## Au2NiSn (R3m)
SevenNet-0 (machine-learned potential) results
volume: 18.6 Å³ per atom

## LiHgPS4 (I-4)
r²SCAN results
volume: 23.6 Å³ per atom

## CS2 (Pbcn)
SevenNet-0+D3(BJ) (machine-learned potential) results
volume: 28.9 Å³ per atom

## MnFe2 (Cmcm)
MEAM (force field) results
volume: 12.0 Å³ per atom

## Lu3MoO (R-3c)
r²SCAN results
volume: 19.2 Å³ per atom

## In5Ga3As8 (Pmm2), Pmm2 ordering, 54% unlike pairs
r²SCAN results
volume: 26.3 Å³ per atom

## Pb3Sn3Se2Te4 (C2/m)
PBEsol results
volume: 30.6 Å³ per atom

## Hg3Zn2Se5 (R3m)
GAM results
volume: 29.6 Å³ per atom

## Mg2BO3F (R-3c)
PBEsol results
volume: 16.0 Å³ per atom
experiment: Mg2BO3F (Pnma): volume = 9.69 Å³/atom (diffraction)

## BiTlF6 (Fm-3m), uniaxially strained by -1.2% along [001]
PBEsol results
volume: 21.2 Å³ per atom

## Ge3As2Sb (C2/m), (001) biaxial strain, ε = +1.5%
HSE06+D3 results
volume: 26.1 Å³ per atom

## Ga7P4Sb3 (R3m), (11-20) biaxial strain, ε = -0.75%
PBEsol results
volume: 23.3 Å³ per atom

## cubic Pt3Al, (111) biaxial strain, ε = -2%
PET-MAD-S 1.6 (machine-learned potential) results
volume: 14.4 Å³ per atom

## HfNb3Co8Al4 (Pm-3m)
MACE-MPA-0 (machine-learned potential) results
volume: 13.2 Å³ per atom

## C2H6Hg2O6Te2 (C2/c), under an applied pressure of 6 GPa
HSE06+D3 results
volume: 10.4 Å³ per atom

## LiAl2 (Fm-3m)
LDA results
volume: 16.9 Å³ per atom